DFT results

compound  space group  case  functional  remark  result  experiment
Rb$_{2}$CuCl$_{2}$Br$_{2}$ (001)  Cmce  7.1 Å film  DFT-HSE06  -  calculated electronic band gap 2.52 eV  bulk Rb2CuCl2Br2 (Cmce): optical gap = 1.88 eV (powder, called the band gap by the source)
FeC$_{6}$N$_{6}$H$_{8}$O$_{2}$  C2/m  sulfur on the oxygen site (S$_\text{O}$), 1 in 4  rVV10  -  average distance from the dopant site to its nearest neighbor 1.352 Å; volume change per atom 4.282 %  -
Hf$_{5}$Pd$_{3}$  P4/mmm  nickel on the palladium site (Ni$_\text{Pd}$) (site 1 of 2), 1 in 12  DFT-r2SCAN  -  cell length a 3.258 Å; unit-cell parameter c 14.29 Å; average nearest-neighbor distance at the 8-coordinate dopant site 2.825 Å; volume change per atom -0.721 %  -
Ca2Ag  -  (10-10) film, about 7 Å thick, with La for the outermost Ca  DFT-HSE06  -  DOS within ~0.2 eV of E$_{F}$ 0.960 states/eV per atom  -
CsMg$_{4}$As$_{3}$  P4/mmm  -  DD-PBE0  -  calculated maximum gap around the Fermi energy 1.872 eV; calculated energy of the lowest unoccupied state relative to the highest occupied state 1.872 eV  -
MgCdSSe  Pmc21  Sb substituting for Se, 1 in 8  DFT-PBEsol  -  total magnetic moment per cell 1 Bohr magnetons; maximum local spin moment 0.330 Bohr magnetons  -
Mo$_{6}$BiSe$_{8}$  R-3  -  DFT-HSE06  -  DOS within ~0.4 eV of E$_{F}$ 0.289 states/eV per atom  -
Fe$_{4}$Pt$_{4}$Ni (100)  I4/mmm  12.1 Å film  HISS  -  DOS within ~0.2 eV of E$_{F}$ 0.217 states/eV per atom; near-E$_{F}$ spin polarization -0.83 %; maximum local spin moment 3.417 Bohr magnetons  -
Mg$_{2}$Cd$_{5}$Te$_{7}$  R3m  -  DD-r2SCANH  -  calculated maximum gap around the Fermi energy 2.134 eV; calculated energy of the lowest unoccupied state relative to the highest occupied state 2.134 eV  -
La$_{2}$CoGe$_{2}$  C2/m  neutral cobalt antisite on the germanium site (Co$_\text{Ge}$) (9-fold site), 30-atom cell, from the pure elements  DFT-PBEsol  -  formation energy 2.09 eV  -
Ru$_{5}$PdGa$_{6}$ (001)  Immm  6.4 Å film  HSE12s  -  E$_{vac}$ − E$_{F}$ 4.79 eV  -
CsSbF$_{4}$ (cesium tetrafluoroantimonate)  C2  -  DFT-PBEsol  doubtful  hole effective mass m$_{h}$* harmonically averaged over directions 4.763 m₀  -
W$_{2}$Pd  P4/nmm  -  DFT-PBEsol  -  DOS within ~0.4 eV of E$_{F}$ 0.805 states/eV per atom; modulus of rigidity (Hill average) 88.67 GPa; Hill-averaged Young's modulus 241.4 GPa; elastic modulus C$_{11}$ 362.5 GPa; elastic modulus C$_{12}$ 291.4 GPa; elastic modulus C$_{13}$ 222.8 GPa  -
Au2In2SnBi  R3m  neutral Sn-on-Bi antisite, 24-atom cell  rSCAN  -  DOS within ~0.4 eV of E$_{F}$ 0.369 states/eV per atom  -
Zr$_{3}$TiW$_{2}$Si$_{4}$  Amm2  -  PET-OMAD-S (machine-learned potential)  -  compression modulus 166 GPa  -
antiperovskite Ni$_{3}$ZnC  -  lithium on the zinc site (Li$_\text{Zn}$), 1 in 8  r2SCAN+rVV10  -  DOS within ~0.4 eV of E$_{F}$ 0.575 states/eV per atom  -
huntite-type YbAl$_{3}$B$_{4}$O$_{12}$  -  -  HSEsol  4f levels left out  calculated maximum gap around the Fermi energy 7.524 eV; calculated energy of the lowest unoccupied state relative to the highest occupied state 7.524 eV  -
Pt$_{4}$Cu$_{5}$Ge  P-1  -  DFT-PBEsol  -  volume 13.2 Å3/atom  -
Hf3Cu4Si2  P-62m  (10-10) surface, 5.4 Å film  r2SCAN+SOC  -  E$_{vac}$ − E$_{F}$ 3.56 eV  -
PtPd  P-6m2  -  DFT-HSE06  -  DOS within ~0.2 eV of E$_{F}$ 1.289 states/eV per atom; Fermi velocity averaged over the Fermi surface 4.011 10⁵ m/s  -
WVO$_{4}$ (110)  I4$_{1}$md  9.4 Å film  MACE-MPA-0 (machine-learned potential)  -  surface energy per unit area 1.17 J/m²  -
GeSeTe  Pmm2  ultrathin sheet, 2 layers  DFT (LDA)  -  DOS within ~0.2 eV of E$_{F}$ 0.301 states/eV per atom  -
Zr$_{2}$FeIn  P4/mmm  -  rMS-RPBEl  doubtful: it includes the strain energy of another functional's geometry  heat of formation -0.27 eV/atom  -
Pd$_{2}$GeO$_{6}$  -  neutral oxygen vacancy (V$_\text{O}$) (next to 3 Pd) in a sheet, 27-atom cell  DFT-r2SCAN  doubtful  CBM depth below vacuum 7.06 eV  -